Formula, Symmetry, System, experiment, Functional, Remark, Result
Au2CuTlS2, C2/m, -, -, hybrid DFT (HSE06), -, volume 27 Å^3/atom
NiSr8N, P-3m1, -, -, DFT (r2SCAN), -, maximum local magnetic moment 0.22 μ_B; spontaneous magnetization 0.00 T; abs((N_↑ − N_↓)/(N_↑ + N_↓)) at EF 4 %; energy gain of the FM state over the most stable alternative spin configuration 170 meV per magnetic atom
SnTe, Pm-3m, -, "SnTe (rock salt): band gap = 0.18 eV (300 K, direct)", HSEsol, -, calculated bandgap 0.0 eV
W2CuGdO8, P2/c, -, -, r2SCAN+U, the magnetic order is undecided, magnetic moment per atom 0.0 μB/atom
Tc2W2Pb3O13, P1, -, -, r2SCAN+U, -, crystal density 8.10 g cm⁻³; E_hull (compound itself excluded from the hull) 14 meV atom⁻¹
RuPdTl2Cl6, Fm-3m, -, -, r2SCAN+rVV10, -, heat of formation -0.9 eV atom⁻¹
ZnGa2Te4 (zinc gallium telluride), I-42m, -, -, r2SCAN+rVV10, -, magnetic moment per atom 0.0 μB/atom
TaF5 (tantalum pentafluoride), I4/mmm, -, TaF5 (C2/m): formation enthalpy = -1902 kJ/mol (298 K), r2SCAN+rVV10, -, heat of formation -3.4 eV atom⁻¹
Cr4SiB4, P-4m2, -, -, DFT-PBE, -, magnetic moment per atom 0.0 μB/atom
wolframite-type GaTaO4, P2/c, -, "band gap = 4.61 eV (powder, diffuse reflectance)", DD-r2SCANH with spin-orbit coupling, -, calculated bandgap 6.0 eV
PdLi2TeO6, R3, -, -, DFT (r2SCAN), -, heat of formation -1.3 eV atom⁻¹
Nb4TaSiB2, I4/mcm, -, -, DFT (r2SCAN), -, heat of formation -0.7 eV atom⁻¹
SrLi4, I4/mmm, -, -, DFT (r2SCAN), -, magnetic moment per atom 0.0 μB/atom
RuNiLa2O6, R-3, -, -, r2SCAN+U, -, maximum local magnetic moment 1.66 μ_B; spontaneous magnetization 0.00 T; energy gain of the FM state over the most stable alternative spin configuration -16 meV per magnetic atom
CsUO3Br, P21/m, -, -, DFT (r2SCAN), -, bulk elastic modulus 24 GPa
Bi4Na11, P-43m, -, -, DFT (r2SCAN), -, heat of formation -0.5 eV atom⁻¹
Mn6Li5N6, C2/m, -, -, DFT (r2SCAN), -, magnetic moment per atom 0.0 μB/atom
In2AgS3Cl, R-3m, -, -, r2SCAN+rVV10, -, magnetic moment per atom 0.0 μB/atom
CuCrZrSe4, Cm, -, -, r2SCAN+rVV10, -, crystal density 6.06 g cm⁻³; E_hull (compound itself excluded from the hull) 56 meV atom⁻¹; cohesive energy of the solid 4.49 eV atom⁻¹
VBa2SeS4, C2/m, -, -, r2SCAN+rVV10, -, E_hull (compound itself excluded from the hull) 32 meV atom⁻¹
CoCsTe2, P-1, -, -, r2SCAN+rVV10, -, maximum local magnetic moment 2.03 μ_B; spontaneous magnetization 0.00 T; energy gain of the FM state over the most stable alternative spin configuration -136 meV per magnetic atom
WLiO3, Cc, -, -, r2SCAN+U, -, calculated bandgap 0.0 eV
PtFeSr2O6, R-3, -, -, DFT (r2SCAN), -, crystal density 7.15 g cm⁻³; E_hull (compound itself excluded from the hull) 36 meV atom⁻¹; cohesive energy of the solid 5.06 eV atom⁻¹; density of states at the Fermi energy 0.65 per eV per atom
WOBr4, I4, "gap: HSE06, wavelength: 589, thickness: 500", -, "an independent-particle absorption spectrum (r2SCAN+rVV10, shifted to HSE06's gap)", -, calculated energy of the absorption threshold above the fundamental gap 0.00 eV; difference in optical absorption threshold between polarizations 0.39 eV; optical absorption coefficient α at 589 nm 17.25 per μm; theoretical maximum solar cell efficiency for a film 500 nm thick 26.8 %
IrCeSi3, I4mm, -, -, DFT (r2SCAN), -, volume 18 Å^3/atom
MnVAs, P4/nmm, -, -, DFT (r2SCAN), -, magnetic moment per atom 0.0 μB/atom
VCl2 (vanadium(II) chloride), Fd-3m, -, "VCl2 (P-3m1): cohesive energy = 3.98 eV per atom (heats of formation); VCl2 (hexagonal, P-3m1): density = 3.09 g/cm³", r2SCAN+rVV10, -, crystal density 3.19 g cm⁻³; E_hull (compound itself excluded from the hull) -190 meV atom⁻¹; cohesive energy of the solid 4.29 eV atom⁻¹
CdI2-type titanium dichloride, P-3m1, -, density = 3.13 g/cm³ (298 K), r2SCAN+rVV10, -, crystal density 3.03 g cm⁻³; cohesive energy of the solid 4.38 eV atom⁻¹
verbeekite (palladium diselenide), -, -, -, hybrid DFT (HSE06), -, calculated min. direct gap 0.55 eV
Cr2VO7, P1, -, -, r2SCAN+U, -, volume 13 Å^3/atom
RaNiMn2O6, Cmcm, -, -, DFT (r2SCAN), -, crystal density 5.90 g cm⁻³; E_hull (compound itself excluded from the hull) 16 meV atom⁻¹; cohesive energy of the solid 5.10 eV atom⁻¹
Al3Na2F11, Cmcm, -, -, r2SCAN+rVV10, -, heat of formation -3.7 eV atom⁻¹